Computed values

1. TiVO4 (100) surface [P-421m], 4.6-Å-thick slab: PBEsol total magnetic moment per atom 0.17 μB per atom
2. Ni2PdAu [Pmm2]: PBE total magnetic moment per atom 0.36 μB per atom
3. europium digermanide (11-20) surface [P6/mmm], 4.4-Å-thick slab: PBE total magnetic moment per atom 2.29 μB per atom
4. MnPtSe2S2, ultrathin sheet: LDA total magnetic moment per atom 0.50 μB per atom
5. nickel (311) surface [Fm-3m], 5.2-Å-thick slab: LDA total magnetic moment per atom 0.63 μB per atom
6. MnReGe2 (001) surface [P21], 9.6-Å-thick slab: r2SCAN total magnetic moment per atom 0.57 μB per atom
7. 1T-chromium ditelluride [P-3m1]: PBE total magnetic moment per atom 0.82 μB per atom [measured: saturation moment per atom = 0.7 μB (magnetisation)]
8. ordered CrAs0.5Sb0.5 (11-20) surface [P-6m2], 3.8-Å-thick slab: PBE total magnetic moment per atom 1.49 μB per atom